DFT results

CrPI (P-6m2); optB88-vdW; volume: 25.6 Å³ per atom
intermetallic Ta2MoGa (Fm-3m); PET-OMat-S (machine-learned potential); volume: 16.8 Å³ per atom
Mn2FeNi3 (Pmmm), -1% uniaxial strain along [100]; vdW-DF-cx; density of states within about 0.2 eV of the Fermi level: 1.245 states/eV per atom; spin polarisation near the Fermi level: 27.59 %; largest spin moment on one atom: 2.354 μB
HgCuC2O6 (R-3); PBE; magnetic moment: 0.10 μB per atom
platinum zirconium titanium sulfide (PtZrTiS6), sheet, +3% in-plane biaxial strain; RPBE; electron affinity: 5.25 eV
NbSiC2 (R3m); PBEsol; volume: 12.1 Å³ per atom
Li2SnN2 (P-3m1), +2.25% shear strain between [0001] and [1-100]; MACE-MPA-0 (machine-learned potential); lowest optical phonon at the zone centre (negative if imaginary): 208.3 cm⁻¹
intermetallic Cu5In (Pmm2); LDA; formation energy: 0.10 eV per atom
potassium copper hydride (KCuH3) (I4/mcm); PBE; volume: 12.2 Å³ per atom
corundum V2O3 (R-3c), -1% biaxial strain in the (10-10) plane; MACE-MPA-0 (machine-learned potential); volume: 10.6 Å³ per atom; vs observed: unstrained V2O3 (R-3c): volume = 9.91 Å³/atom (diffraction)
ordered Sb2Se0.5Te2.5, sheet, +2% in-plane biaxial strain; PBEsol+SOC; ionization energy: 5.09 eV
BaBF4I (F-43m); revPBE (remark: doubtful); hole mass (harmonic mean over directions): 5.314 m_e
ordered Ga0.5Al0.5As0.5P0.5 (Pm), ε_[010] = -4.5%, uniaxial; PBEsol; longest distance from As to its first shell of neighbours: 2.438 Å; mean transverse strain: 1.076 %
ordered GeS0.25Se0.75 (Pm), ε_[010] = -1%, uniaxial; HSE06@PBE (remark: doubtful: the step to a band edge, which was taken from another method's bands, may not hold here); computed band gap: 1.32 eV; vs observed: GeS0.25Se0.75 (alloy, Pnma): band gap = 1.27 eV (nanostructure, diffuse reflectance)
ordered Sc0.75In0.25N (C2/m), ε_[001] = -0.75%, uniaxial; PET-OMat-S (machine-learned potential); volume: 11.8 Å³ per atom
As (Imma), at 2 GPa; LDA; density of states within about 0.4 eV of the Fermi level: 0.146 states/eV per atom